Simulation summary

According to MACE-MPA-0 (machine-learned potential), NaAl2BiO6 (R3) has an elastic stiffness coefficient c44 of 70.72 GPa, a Hill-averaged Poisson ratio of 0.276, a speed of sound (longitudinal, polycrystalline) of 6.486 km s⁻¹, an aggregate shear-wave velocity V_S of 3.610 km s⁻¹ and a Debye temperature (elastic) of 542.0 K. According to HSE06, BiSe (bismuth monoselenide) (Fm-3m) (remark: without LO-TO splitting) has a highest optical phonon frequency at Γ of 97 1/cm. Experimentally, BiSe (P-3m1) has a highest zone-centre phonon of 156 cm⁻¹ (single crystal, Raman at room temperature). According to PBEsol, Ti3CuAl2 (P4/mmm) has an average volume per atom of 15.1 Å3/atom. According to SevenNet-0 (machine-learned potential), GaPOS3 (P1) has an average volume per atom of 21.6 Å3/atom.